Within DFT (PBEsol), Pb2Zn2SSe3 in P3m1 is found to have a theoretical direct band gap of 1.333 eV.
V₄Cd₅O₁₂ in C2/c was studied in hybrid DFT (HSE06), where its net spin moment equals 0.29 Bohr magnetons per atom.
C₂₄F₁₆N₂ in P2₁/c was studied in rVV10, where its theoretical energy band gap equals 1.71 eV.
Sr₃GeO in Pnma (+1.5% biaxial strain in the (001) plane, other dimensions held) was studied in r²SCAN-L, where its theoretical direct band gap equals 0.647 eV.
Within DFT (PBEsol), NiPdAuZn₃ in I4/mmm is found to have an atomic volume of 13.5 Å³/atom.
Sr2UCdO6 in Fm-3m was studied in hybrid DFT (HSE06), where its mass density equals 6.678 g cm⁻³, its mean nearest-neighbour distance equals 2.255 Å, its cell length a equals 8.519 Å and its average of the 12 shortest interatomic distances from the Sr site equals 3.013 Å.
V₃ZrS₃Se₅ in Cm was studied in r²SCAN+D3(BJ), where its theoretical energy band gap equals 0.00 eV.
Within TM, ordered Hf₀.₇₅Ti₀.₂₅P in P-6m2 (P-6m2 order with 0% unlike pairs) (remark: doubtful: it includes the strain energy of another functional's geometry) is found to have an energy relative to the P3m1 ordering of 1.352 meV/atom.
Within DFT (PBEsol), calcium pyroantimonate in P2₁ is found to have a conduction-band effective mass of 0.57 m_e.
Within DFT (r2SCAN), Pd6AuCu2Sn3 in Pmmm (-0.75% biaxial strain in the (010) plane) is found to have a lowest q = 0 optical phonon frequency ν_opt (minus sign if imaginary) of 55.60 cm-1.
Within DFT (r2SCAN), In₂AlSb₂As in P3m1 is found to have a mass density of 5.134 g cm⁻³, a mean nearest-neighbour distance of 2.657 Å, a cell length a of 4.444 Å, a cell parameter along the c axis of 21.75 Å and an average of the 4 shortest interatomic distances from the Sb site of 2.754 Å.
CuZrN₂ in P3m1 was studied in PET-MAD-S 1.6 (machine-learned potential), where its bulk modulus B0 equals 204 GPa.
Within DFT (r2SCAN), Mg₂ScIn₃ in Cmmm is found to have an electronic density of states near the Fermi level (within about 0.2 eV) of 0.421 states/eV per atom.
In experiments on SrAgAs (P63/mmc), the volume is 24.55 Å³/atom (diffraction). SrAgAs in P6₃/mmc was studied in hybrid DFT (HSE06), where its atomic volume equals 25.1 Å³/atom.
Within DFT (PBEsol), SmCoSi in P4/nmm is found to have a net spin moment of 2.02 Bohr magnetons per atom.
Within PET-OMat-S (machine-learned potential), HgZn₂SeTe₂ in P3m1 is found to have a heat of formation of -0.37 eV/atom.